crystal, symmetry, case, method, remark, result, experimental value
MnSe, R-3m, -, PBEsol, -, formation energy per atom -0.30 eV atom⁻¹, "MnSe (α, Fm-3m): formation enthalpy = -171.5 kJ/mol (298.15 K)"
MoRu2Ir2Al4, P3m1, +1.5% uniaxial strain along [0001], LDA, -, V/N 16.5 Å³ per atom, -
Ga6SeS5, Cm, +2% biaxial strain in the (100) plane, SevenNet-l3i5+D3(BJ) (machine-learned potential), -, V/N 22.4 Å³ per atom, -
Nb3Mn8Al, P3m1, -2% biaxial strain in the (0001) plane, PBE, -, V/N 12.6 Å³ per atom, -
ZrLi, Pm-3m, on the lattice of ZrRu, AM05, -, density of states within about 0.2 eV of the Fermi energy 1.000 states/eV per atom; Fermi velocity averaged over the Fermi surface 3.360 10⁵ m/s, -
SnSi5C6, P3m1, at 1.5 GPa, r2SCAN, -, V/N 11.2 Å³ per atom, -
FeCo2Pt, P2/m, -, PBEsol, -, ⟨d⟩ from the Pt site to its 12 NNs 2.578 Å, -
CuAu-ordered Ga0.5Al0.5N, -, -, PBE, -, crystallographic density Dx 4.624 g cm⁻³; mean nearest-neighbour distance 1.923 Å; lattice parameter along the a axis 3.168 Å; cell length c 4.462 Å; ⟨d⟩ from the N site to its 4 NNs 1.938 Å, -
ordered Zr0.5Ti0.5Si2, C2/m, "(010) in-plane biaxial strain of +1%, no out-of-plane cell relaxation", r2SCAN, -, density of states within about 0.4 eV of the Fermi energy 0.285 states/eV per atom; total energy per atom referenced to zero strain 2.731 meV atom⁻¹; ⟨σ∥⟩ (tension positive) 2.935 GPa, -
Be5ZnO6, Cm, +1% biaxial strain in the (001) plane, PBE, -, total energy per atom referenced to zero strain 1.818 meV atom⁻¹; ⟨σ∥⟩ (tension positive) 3.983 GPa, -
ordered Ge0.5Sn2.5N4, Pm, (001) plane strained biaxially by +3%, r2SCAN+rVV10, doubtful: it includes the strain energy of another functional's geometry, total energy per atom referenced to zero strain 24.77 meV atom⁻¹, -
ordered GaTe0.125Se0.875, P3m1, +1.5% uniaxial deformation along [11-20], HSE06@PBE, -, calculated Eg 1.09 eV, -
Fe3CoPt3Ni5, Pmmm, shear strain of +0.75% between the [001] and [100] directions, PBEsol, -, mean nearest-neighbour distance 2.505 Å; minimum first-shell distance around Pt 2.551 Å; largest Pt–ligand distance in the first coordination shell 2.676 Å, -
Sb2S3, Pnma, +1.5% uniaxial deformation along [010], PBE0, -, calculated smallest valence-to-conduction band gap at the same k-point 2.477 eV, "unstrained Sb2S3 (Pnma): smallest direct gap = 1.72 eV (single crystal, direct, optical absorption)"
ZnPbZr2S6, Pmm2, -, PBEsol, -, V/N 26.1 Å³ per atom, -
Bi2FeAlO6, R3, "+2% biaxial strain in the (0001) plane, other dimensions held", PBEsol, not the ground state, magnetic moment per atom 0.50 Bohr magnetons per atom, -
AuCuSn8, C222, -, PBEsol, -, density of states within about 0.2 eV of the Fermi energy 0.446 states/eV per atom, -
ordered Ti0.5Zr0.5O2, Cmmm, -, PBEsol, -, V/N 11.5 Å³ per atom, -
tetragonal MgF2, -, -, HSE06@PBE, -, calculated Eg 9.34 eV, band gap = 12.2 eV
MgBe4SSe4, Imm2, -, PET-MAD-S 1.6 (machine-learned potential), -, V/N 18.2 Å³ per atom, -
Cs3AlO3, P21/c, +3% shear strain between [100] and [010], PBEsol, -, calculated smallest valence-to-conduction band gap at the same k-point 2.499 eV, -
Pb2ZrTiO6, Amm2, -, PBEsol, doubtful: it includes the strain energy of another functional's geometry, formation energy per atom -2.44 eV atom⁻¹, -
TiO2, P3221, -, GFN1-xTB (tight binding), -, V/N 17.0 Å³ per atom, TiO2 (P42/mnm): volume = 10.41 Å³/atom (diffraction)
MnCuSSe, -, sheet, PBEsol, not the ground state, mean nearest-neighbour distance 2.324 Å; distance between the outermost atomic planes 2.705 Å; lattice parameter along the a axis 3.804 Å; b lattice parameter 3.924 Å; ⟨d⟩ from the Cu site to its 8 NNs 2.547 Å, -